Computed values

We ran HSE06+D3 on orthorhombic perovskite calcium zirconate and found that its elastic tensor component C33 is 281 GPa, its elastic tensor component C44 is 88.7 GPa and its elastic tensor component C66 is 102 GPa.
In the lab, LaOCl (P4/nmm) shows a = 4.117, c = 6.881 Å. We ran DFT-LDA on PbFCl-type lanthanum oxychloride and found that its lattice parameter a is 4.034 angstrom and its lattice parameter c is 6.759 angstrom.